Simulation summary

With DFT (LDA), we obtain for HfTe5 [Cm] a volume of 29.9 Å³/atom. As measured, HfTe5 (Cmcm) has a volume of 32.95 Å³/atom (diffraction).
With DFT-PBEsol, we obtain for Zr13V2Ni12Al3 [Pm] (far configuration) a DOS near E_F (about ±0.4 eV) of 0.871 states/eV per atom, a spin polarization near E_F of 2.80 %, a total spin moment m_s of the cell of 2.242 μ_B, a largest atomic spin magnetic moment of 1.923 μ_B and a pair interaction energy E_int (negative values indicate attraction) of 0.013 eV.
Calculations on the neutral N vacancy (V_N) in Ga5N2As3 [C2] (30-site supercell, all Δμ = 0 relative to the elemental phases) with DFT-HSE06 (remark: doubtful: it includes the strain energy of another functional's geometry) yield an E_f of 2.30 eV.
Calculations on a PdPtGe(100) slab [I-4m2] (6.0-Å-thick slab) with rVV10 (remark: doubtful: it includes the strain energy of another functional's geometry) yield an E_surf of 1.28 J/m^2.